Comparing methods with experiment: volume

### Rh6Sn4B (P63/mmc)
| source | value | notes |
|---|---|---|
| r2SCAN | 17.06 Å³/atom | calculated |
| expt. | 16.88 Å³/atom | diffraction |

### BaTb2Mn2O7 (C2/m)
| source | value | notes |
|---|---|---|
| PBE+U | 13.1 Å³/atom | calculated |
| r2SCAN+U | 12.69 Å³/atom | calculated |
| expt. | 12.66 Å³/atom | diffraction |

### TbOs2Si2 (I4/mmm)
| source | value | notes |
|---|---|---|
| PBE | 16.92 Å³/atom | calculated |
| MACE-MPA-0 (machine-learned potential) | 17.06 Å³/atom | calculated |
| PBEsol | 16.31 Å³/atom | calculated |
| HSE06 | 16.66 Å³/atom | calculated |
| r2SCAN | 16.7 Å³/atom | calculated |
| expt. | 16.62 Å³/atom | diffraction |
| expt. | 16.44 Å³/atom | diffraction |

### YbRh2 (Fd-3m)
| source | value | notes |
|---|---|---|
| r2SCAN | 17.31 Å³/atom | calculated |
| expt. | 17.10 Å³/atom | diffraction |

### BaDy2CuO5 (Pnma)
| source | value | notes |
|---|---|---|
| PBE0 | 13.62 Å³/atom | calculated |
| LDA | 12.93 Å³/atom | calculated |
| r2SCAN | 13.62 Å³/atom | calculated |
| HSE06 | 13.62 Å³/atom | calculated |
| PBEsol | 13.36 Å³/atom | calculated |
| expt. | 13.81 Å³/atom | diffraction |
| expt. | 13.73 Å³/atom | diffraction |

### C14H18Cl2N2O2 (P-1)
| source | value | notes |
|---|---|---|
| r2SCAN+rVV10 | 9.09 Å³/atom | calculated |
| expt. | 9.64 Å³/atom | 200 K, diffraction |
| expt. | 9.72 Å³/atom | 104 K, diffraction |

### Sr5Nb4O15 (P-3c1)
| source | value | notes |
|---|---|---|
| LDA | 12.71 Å³/atom | calculated |
| PBE0 | 13.25 Å³/atom | calculated |
| r2SCAN | 13.32 Å³/atom | calculated |
| HSE06 | 13.26 Å³/atom | calculated |
| PBE | 13.64 Å³/atom | calculated |
| expt. | 13.30 Å³/atom | 293 K, diffraction |

### C3H15Cl3MnNO3P (P21)
| source | value | notes |
|---|---|---|
| r2SCAN+rVV10 | 10.16 Å³/atom | calculated |
| expt. | 10.66 Å³/atom | 290 K, diffraction |